Simulation summary

PBE+D3(BJ) gives nickel thiophosphate (NiPS3) (space group C2/m, No. 12) (+1% biaxial strain parallel to (001)) a maximum local spin moment of 1.090 μ_B, a strain energy of 1.876 meV atom⁻¹ and an average of the two in-plane principal stresses (tension taken as positive) of 1.803 GPa. As measured, unstrained NiPS3 (C2/m) has an ordered moment of 1.05 μB (for Ni, by neutron diffraction).
MACE-MPA-0 (machine-learned potential) predicts that TaMoSe3Te (space group P3m1) (remark: doubtful: it includes the strain energy of another functional's geometry) has a formation energy from the elements of -0.60 eV/atom.
LDA gives germanium monoselenide (GeSe) (space group P6_3/mmc, No. 194) a longitudinal wave speed cL in a polycrystal of 4.400 km s⁻¹, a polycrystalline shear wave velocity of 2.469 km s⁻¹ and a Debye temperature (elastic) of 294.3 K.
PBEsol gives NiMo2 (space group P-3m1, No. 164) a formation energy from the elements of 0.26 eV/atom.
PBEsol predicts that Ce2Ru3Pt3B4 (space group P6/mmm, No. 191) (uniaxially strained by +0.75% along [0001]) has a strain energy of 0.519 meV atom⁻¹ and a longitudinal stress in uniaxial tension (+) or compression (−) of 1.098 GPa.
Vashishta (force field) gives zinc-blende indium(III) phosphide (-1.2% biaxial strain parallel to (110)) a strain energy of 2.817 meV atom⁻¹ and an average of the two in-plane principal stresses (tension taken as positive) of -1.488 GPa.
LDA gives In2Al4NSb5 (space group P3m1, No. 156) (P = 1.5 GPa) an electronic density of states near the Fermi level (within about 0.4 eV) of 0.141 states/eV per atom.
PBE predicts that InSc3O6 (space group Cm, No. 8) has a direction-averaged hole mass mh (harmonic mean) of 2.992 mₑ.
PBEsol gives Ti3NbCo8 (space group R3m, No. 160) (+3% biaxial strain parallel to (11-20)) a unit-cell edge length a of 4.739 Å, a lattice constant c of 23.50 Å, a ρ_calc of 7.921 g cm⁻³, a maximum first-shell bond length around niobium of 2.964 Å and an out-of-plane strain normal to (11-20) of -2.049 %.
PBEsol predicts that Nb2SnO6 (space group P-3m1, No. 164) (remark: doubtful) has an effective mass of electrons of 1.56 mₑ.
PBE gives wurtzite lithium bromide (space group P6_3mc, No. 186) (remark: without LO-TO splitting) a highest Γ-point phonon frequency of 324 cm⁻¹. Measurements on LiBr (Fm-3m) find a highest zone-centre phonon of 170 cm⁻¹ (film, far-infrared transmission).
PET-OMat-S (machine-learned potential) predicts that BaTiTe2H2 (space group Pmm2, No. 25) has a formation energy from the elements of -0.64 eV/atom.
PBEsol gives a nanosheet of AlVTe4 (biaxial strain ε∥ = +1.6%) a net magnetization of 0.17 Bohr magnetons per atom.
PBE predicts that Pb2BiTaO6 (space group R-3, No. 148) (uniaxially strained by +1% along [11-20]) has a unit-cell edge length a of 6.146 Å, a lattice constant c of 14.18 Å, a ρ_calc of 9.600 g cm⁻³, an average nearest-neighbour interatomic distance of 2.161 Å, a shortest center-to-vertex distance in the O coordination polyhedron of 2.012 Å and a maximum first-shell bond length around oxygen of 2.020 Å.
PBEsol gives Sr2TiSnO6 (space group I4/m) (on the lattice of Sr2HfSnO6) (remark: doubtful) a direction-averaged hole mass mh (harmonic mean) of 1.705 mₑ.
PBE gives SnPbGeSi3N8 (space group Pm, No. 6) (+2% biaxial strain parallel to (001)) a strain energy of 6.463 meV atom⁻¹ and an average of the two in-plane principal stresses (tension taken as positive) of 4.060 GPa.
SevenNet-0 (machine-learned potential) gives a nanosheet of In2SeS (biaxial strain ε∥ = +2%) a strain energy of 5.382 meV atom⁻¹ and a mean in-plane 2D stress (positive = tensile) of 1.155 N/m.
SevenNet-0 (machine-learned potential) predicts that lead(II) sulfide (PbS) (space group Fm-3m, No. 225) (constrained to the PbSe lattice) has a Hill-averaged shear modulus GH of 17.89 GPa, an isotropic Young's modulus in the Voigt–Reuss–Hill (VRH) scheme of 45.54 GPa, an elastic tensor component C11 of 67.70 GPa, an elastic tensor component C12 of 16.15 GPa, an elastic tensor component C44 of 13.97 GPa and a Poisson's ratio (Voigt–Reuss–Hill average) of 0.272. When unstrained PbS (Fm-3m) is measured, the Young's modulus is 68.95 GPa (polycrystal, PECS sintered, resonant ultrasound spectroscopy) and the C12 is 29.8 GPa (300 K). When unstrained PbS (cubic, Fm-3m) is measured, the C44 is 24.8 GPa. When unstrained PbS (galena, Fm-3m) is measured, the shear modulus is 31.9 GPa (298 K, Voigt-Reuss-Hill average) and the Poisson's ratio is 0.28 (isotropic mean value for mineral). When unstrained PbS (rock salt, Fm-3m) is measured, the C11 is 126.1 GPa (300 K).
LDA gives ScSb3SeTe5 (space group Cm) a volume per atom of 29.7 Å³/atom.
LDA gives ZrTiO4 (space group Cm) (+1% biaxial strain in the (001) plane) an effective mass of electrons of 1.28 mₑ.
PBEsol gives TiTaNb2Ir8 (space group R3m, No. 160) a volume per atom of 15.8 Å³/atom.
PBE predicts that SnSiS4 (space group F-43m, No. 216) has an electronic density of states near the Fermi level (within about 0.2 eV) of 1.112 states/eV per atom.
LDA predicts that Ca3SeTe2 (space group P-6m2, No. 187) has an effective mass of electrons of 0.48 mₑ.
PBEsol predicts that CdZn4O5 (space group I-4m2) (remark: doubtful: the gap is so narrow that the bands may be inverted) has an effective mass of electrons of 0.06 mₑ.
r2SCAN gives Ga4PAs3 (space group Cm, No. 8) an effective mass of electrons of 0.14 mₑ. Experimentally, GaP0.25As0.75 (alloy, F-43m) has an electron mass of 0.15 m_e (5.7e+18 carriers per cm³, 300 K, n-type, reflectivity and Faraday rotation).
PBEsol predicts that Ba3Ti2O7 (space group Fmm2, No. 42) (+1% biaxial strain parallel to (001)) has a volume per atom of 14.2 Å³/atom.
PBE gives HfTiV2O8 (space group Pm) (+2.4% biaxial strain in the (010) plane, other dimensions held) a maximum local spin moment of 1.032 μ_B.
LDA predicts that WGeSiO6 (space group P2, No. 3) (-1% biaxial strain parallel to (001)) has a calculated minimum direct band gap of 0.639 eV.
vdW-DF-C09 predicts that Ge5S4Se6 (space group P-3m1, No. 164) (+2.4% biaxial strain parallel to (0001)) has an electronic density of states near the Fermi level (within about 0.4 eV) of 0.297 states/eV per atom, a strain energy of 7.953 meV atom⁻¹ and an average of the two in-plane principal stresses (tension taken as positive) of 2.246 GPa.
PBEsol predicts that BaMnSb2 (space group I4/mmm) (remark: not the ground state) has a net magnetization of 0.90 Bohr magnetons per atom.
SevenNet-0 (machine-learned potential) gives lanthanum borate (LaBO3) (space group Pnma, No. 62) a minimum optical phonon frequency ω_min at the Γ point (imaginary modes negative) of 80.59 cm⁻¹.
r2SCAN0 gives Ge2SbAlTe5 (space group P3m1, No. 156) (-2% biaxial strain parallel to (0001)) (remark: doubtful: the step to a band edge, which was taken from another method's bands, may not hold here) a calculated minimum direct band gap of 1.263 eV.